Computed values

RPBE run on YNbO4 (yttrium niobate) (P2/c), (010) in-plane biaxial strain of -1% finished: average volume per atom = 12.7 Å³/atom; vs experimental value: unstrained YNbO4 (C2/c): volume = 12.22 Å³/atom (diffraction)